{"compound": "cassiterite (SnO2)", "system": "at 10 GPa", "measured": "SnO2 (P42/mnm) at ambient pressure: band gap 3.6 eV (300 K, optical)", "method": "HSE06@PBE", "computed E_g [eV]": 3.28}
{"compound": "RbYS2", "space_group": "P63/mmc", "system": "+0.75% biaxial strain in the (10-10) plane", "method": "DFT-PBEsol", "lowest zone-center optical phonon frequency (negative if imaginary) [cm⁻¹]": 45.81}
{"compound": "Nb2C", "space_group": "#164", "system": "-1.2% uniaxial strain along [0001]", "method": "MS1", "cell volume per atom [A^3/atom]": 13.9}
{"compound": "SnPt6Ta", "space_group": "#123", "method": "MACE-MPA-0 (machine-learned potential)", "remark": "without LO-TO splitting", "ω_max(Γ) [cm⁻¹]": 164}
{"compound": "GaAu2Mn", "space_group": "#225", "method": "DFT-r2SCAN", "unit-cell edge length a [Å]": 6.405, "crystal density [g/cm^3]": 13.11, "average distance from each atom to its closest neighbor [Å]": 2.773, "shortest bond length from Au to its first coordination sphere [Å]": 2.773, "first-shell Au bond distance (max.) [Å]": 2.773}
{"compound": "PbSiO3", "space_group": "#221", "system": "-4.5% biaxial strain in the (001) plane, other dimensions held", "method": "DFT-HSE06", "computed direct gap E_g,dir [eV]": 3.754}
{"compound": "InSc2Y3N6", "space_group": "#12", "system": "+2.4% uniaxial strain along [010]", "method": "DFT-r2SCAN", "cell volume per atom [A^3/atom]": 13.5}
{"compound": "InHfSc2C", "space_group": "#123", "method": "DFT-PBEsol", "computed E_g [eV]": 0.00}